DFT results

Al5CuNi2 (Imm2, no. 44) | SevenNet-l3i5 (machine-learned potential) | volume 13.4 Å³ per atom
NaO4U (R-3m, no. 166), +2.4% biaxial strain in the (0001) plane | r2SCAN | volume 13.6 Å³ per atom [expt.: unstrained NaO4U (R-3m): volume 13.28 Å³/atom (diffraction)]
CdGaOY2 (P4/mmm, no. 123) | MACE-MPA-0 (machine-learned potential) | volume 20.3 Å³ per atom
Au3Pd4 (I4/mmm, no. 139) | HSE06 | volume 16.2 Å³ per atom
InGaBi2 (I-42d), +1.2% biaxial strain in the (001) plane | r2SCAN | volume 35.5 Å³ per atom
Hf2TiRu (P4/mmm), -1.5% biaxial strain in the (001) plane | PBEsol | volume 17.6 Å³ per atom
HfNi4S4 (I-42m, no. 121) | MS1 | volume 16.4 Å³ per atom
CHf4N (I41md, no. 109) | SevenNet-0 (machine-learned potential) | volume 16.0 Å³ per atom